GGA-PBEsol run on AgAu2 in Immm, -4.5% biaxial strain in the (001) plane, other dimensions held finished: mean distance to the nearest neighbour = 2.725 Å, shortest distance from Au to its first shell of neighbours = 2.725 Å, longest distance from Au to its first shell of neighbours = 2.893 Å
GGA-PBEsol run on beta-Cu2P2O7 in C2/m, +0.5% biaxial strain in the (100) plane (remark: not the ground state) finished: density of states within about 0.4 eV of the Fermi level = 0.182 states/eV per atom, spin polarisation near the Fermi level = -17.25 %, largest spin moment on one atom = 0.596 μB, energy relative to the unstrained cell = 0.185 meV/atom, mean in-plane stress, positive in tension = 0.893 GPa
PET-MAD-S 1.6 (machine-learned potential) run on BaWO4 in I4_1/a, at 6 GPa finished: volume = 15.5 Å³/atom
GGA-PBEsol run on GeSb2Se2Te2, 2D sheet, +2.4% biaxial strain in its plane finished: energy relative to the unstrained cell = 7.686 meV/atom, mean in-plane stress, positive in tension = 2.589 N/m
AM05 run on C15 ThRu2, -1% biaxial strain in the (001) plane (remark: doubtful: the average over energy may be far from the value at the Fermi level itself, and can even change the other way) finished: density of states within about 0.2 eV of the Fermi level = 1.215 states/eV per atom
CHGNet 0.3.0 (machine-learned potential) run on L10 NiFe in P4/mmm, +1% biaxial strain in the (001) plane, other dimensions held finished: lowest optical phonon at the zone centre (negative if imaginary) = 133.2 cm⁻¹
PBE+U run on GdMoO4Cl in C2/m finished: volume = 18.3 Å³/atom
PET-MAD-S 1.6 (machine-learned potential) run on ordered KCd0.5Zn0.5Bi in P-6m2 finished: shear modulus (Hill average) = 15.71 GPa, Young's modulus (Hill average) = 38.04 GPa, elastic constant C11 = 67.93 GPa, elastic constant C12 = 19.39 GPa, elastic constant C13 = 9.93 GPa, elastic constant C33 = 20.12 GPa
GGA-PBEsol run on CuPt-ordered In2PAs in R3m finished: density = 5.198 g/cm³, mean distance to the nearest neighbour = 2.571 Å, lattice constant a = 4.231 Å, lattice constant c = 20.75 Å, mean distance from the As site to its 4 nearest neighbours = 2.617 Å
GGA-PBE run on ordered HfRuAs0.5P0.5 in P-6 (remark: doubtful: it includes the strain energy of another functional's geometry) finished: formation energy = -0.90 eV/atom
GGA-PBE run on Mg2Nd5Ni2In2 in Pbam finished: lattice constant a = 8.208 Å, lattice constant b = 18.64 Å, lattice constant c = 3.713 Å
r²SCAN run on Ti4CrN5 in I4/m finished: magnetic moment = 0.24 μB/atom
PET-MAD-S 1.6 (machine-learned potential) run on PbWO5 in Pc finished: bulk modulus = 124 GPa
GGA-PBE run on TiTaSi2 in Pm, at 2.5 GPa finished: volume = 15.1 Å³/atom
MACE-MPA-0 (machine-learned potential) run on Na2SrGeS4 in I-42m, +1.5% uniaxial strain along [001] finished: volume = 24.6 Å³/atom [measured: unstrained Na2SrGeS4 (R3c): volume 23.15 Å³/atom (296 K, diffraction)]
DFT-LDA run on CuGeSb2S5 in P3m1, +1% biaxial strain in the (0001) plane, other dimensions held finished: density of states within about 0.2 eV of the Fermi level = 0.452 states/eV per atom, energy relative to the unstrained cell = 1.946 meV/atom, mean in-plane stress, positive in tension = 1.492 GPa
HSE06@PBE run on MgIn2HfO6 in P-3m1 finished: calculated band gap = 2.98 eV
vdW-DF2 run on Hg2SO4 in P2/c finished: electron effective mass = 0.31 m_e
GGA-PBE run on PbMo3C2Ge2 in Cmm2 finished: volume = 19.0 Å³/atom
DFT-LDA run on Si3Ge2Sn in Imm2, -1.2% biaxial strain in the (001) plane (remark: doubtful: the gap is so narrow that the bands may be crossed or inverted) finished: calculated smallest direct gap = 0.112 eV
r²SCAN run on ZrIn3N4 in Pm-3m finished: volume = 12.8 Å³/atom
GW (G₀W₀@PBE) run on Sc2AlN3 in P-3m1 finished: calculated smallest direct gap = 2.935 eV
r²SCAN run on ordered PbS0.5Se0.25Te0.25 in C2/m finished: lattice constant a = 14.45 Å, lattice constant b = 4.359 Å, lattice constant c = 7.540 Å, density = 7.803 g/cm³, mean distance to the nearest neighbour = 3.042 Å, β of the conventional cell = 99.92 °
PET-MAD-S 1.6 (machine-learned potential) run on Mg3Al4 in C2/m finished: lowest optical phonon at the zone centre (negative if imaginary) = 113.9 cm⁻¹